Computed values

Task: estimate the PET-OMat-S (machine-learned potential) result for LaGdB₈C₄ (space group I4/mmm, #139).
Answer: V/N 9.3 Å^3/atom

Task: estimate the SevenNet-0 (machine-learned potential) result for Co₃PtSiGe (space group Pm, #6).
Answer: ΔH_f -0.35 eV per atom

Task: estimate the PBE result for lithium scandium aluminum oxide (Li₂ScAlO₄) (space group P-3m1, #164).
Answer: lowest zone-centre optic mode frequency (negative when imaginary) -169.3 cm-1, mean clamped-ion dielectric constant 3.441, direction-averaged n(0) 1.855 and Δn (n_e − n_o) -0.212

Task: estimate the SevenNet-l3i5+D3(BJ) (machine-learned potential) result for lanthanum yttrium oxide (space group P3m1, #156).
Answer: lowest zone-centre optic mode frequency (negative when imaginary) 113.1 cm-1

Q: What does PET-OMat-S (machine-learned potential) give for the Zr-Pt-Ag compound Zr₂PtAg (space group P4/mmm, #123) (remark: without LO-TO splitting)?
A: The ω_max(Γ) is 184 cm-1.

Task: estimate the PBE result for GeSiN₂O (space group P2₁, #4) (biaxial ε_∥ = -1%, (100) plane).
Answer: strain energy E_s 2.057 meV per atom and ⟨σ_∥⟩ (tension positive) -2.313 GPa

Q: What does r²SCAN+D3(BJ) give for Ga5AlN6 (space group R3) (-1% uniaxial strain along [0001])?
A: The CBM effective mass is 0.22 m_e.

Q: What does PBE give for copper iron antimonide (Cu₃FeSb₂) (space group P4mm, #99)?
A: The ΔH_f is 0.12 eV per atom.

Q: What does HSEsol give for Rb₂KAsF₆ (space group Fm-3m, #225) (lattice fixed to that of Rb₂KInF₆)?
A: The calculated direct gap E_g,dir is 5.858 eV.

Q: What does PBEsol give for AlSbP₂Cl₂ (space group P2/m, #10)?
A: The V/N is 21.9 Å^3/atom.

Task: estimate the PBE+D3 result for cesium lanthanum gold oxide (CsLaAu₄O₈) (space group I-4, #82) (remark: doubtful: it includes the strain energy of another functional's geometry).
Answer: ΔH_f -0.96 eV per atom

Task: estimate the MACE-MPA-0+D3(BJ) (machine-learned potential) result for lithium zinc bismuth sulfide (LiZnBiS₄) (space group I-4, #82) (at 0.5 gigapascals) (remark: doubtful: it relaxed to a cell whose proportions differ from the given one's by over 8%).
Answer: C44 22.76 GPa, Poisson's ratio (Voigt–Reuss–Hill average) 0.346, aggregate compressional wave velocity V_P 3.671 km/s, v_t (polycrystal) 1.782 km/s and Debye temperature (elastic) 213.9 K

Q: What does PBE0 give for tetragonal barium titanate (space group P4mm, #99)?
A: The calculated bandgap energy is 3.94 eV.
When it is measured, the band gap is 3.1 eV (undoped, approximate).

Task: estimate the revTPSS result for the Fe-Pt-Ni compound Fe₂PtNi (space group Pmmm, #47) (lattice fixed to that of Ru₂PtNi).
Answer: density of states within about 0.2 eV of the Fermi energy 0.669 states/eV per atom, mean Fermi velocity ⟨v_F⟩ 4.264 10⁵ m/s, near-E_F spin polarization -51.73 % and maximum atom-resolved spin moment 2.914 μ_B

Q: What does MACE-MPA-0 (machine-learned potential) give for HfSiO4 (space group P-421m)?
A: The V/N is 10.1 Å^3/atom.
Experiment gives HfSiO4 (I41/amd) a volume of 10.73 Å³/atom (diffraction).

Q: What does SevenNet-0 (machine-learned potential) give for ordered Cd₀.₆Zn₀.₄Se (space group R3m, #160) ((11-20) biaxial strain, ε_∥ = +1.5%, ε_⊥ = 0)?
A: The strain energy E_s is 4.113 meV per atom and the ⟨σ_∥⟩ (tension positive) is 1.551 GPa.

Task: estimate the PBE result for yttrium scandium indium nitride (YScInN₃) (space group P3m1, #156) (biaxial ε_∥ = +3%, (0001) plane).
Answer: a-axis lattice constant 3.456 Å, c lattice constant 7.917 Å, ρ 5.894 g/cm³, average distance from each atom to its closest neighbor 2.365 Å, shortest In–neighbor distance in the first coordination shell 2.386 Å and longest In–X distance (X = first-shell neighbor) 2.431 Å

Q: What does rSCAN give for HfSi₂O₆ (space group C222, #21)?
A: The CBM effective mass is 0.56 m_e.

Task: estimate the WC+SOC result for LaZnPO (space group P4/nmm, #129).
Answer: calculated direct gap E_g,dir 0.521 eV
In the lab, LaZnPO (P4/nmm) shows a band gap of 1.5 eV (approximate).

Q: What does MACE-MPA-0 (machine-learned potential) give for ordered Sn₀.₂₅Ge₀.₂₅Si₀.₅O₂ (space group P3m1, #156)?
A: The ΔH_f is -2.21 eV per atom.

Q: What does revPBE give for ordered InAl₀.₅Ga₀.₅O₃ (space group R3, #146)?
A: The orientationally averaged effective hole mass (harmonic average) is 1.736 m_e.

Q: What does HSE06@PBE give for fluorite-type SiO2 (space group Fm-3m)?
A: The calculated direct gap E_g,dir is 3.652 eV.
In experiments on SiO2 (P42/mnm), the optical gap is 8.75 eV (single crystal, 290 K, optical absorption threshold).

Q: What does LDA give for In2GaP3 (space group C2221)?
A: The calculated bandgap energy is 0.52 eV.

Q: What does WC give for CdO (space group Fm-3m) (at 6 GPa) (remark: doubtful)?
A: The density of states within about 0.2 eV of the Fermi energy is 0.038 states/eV per atom.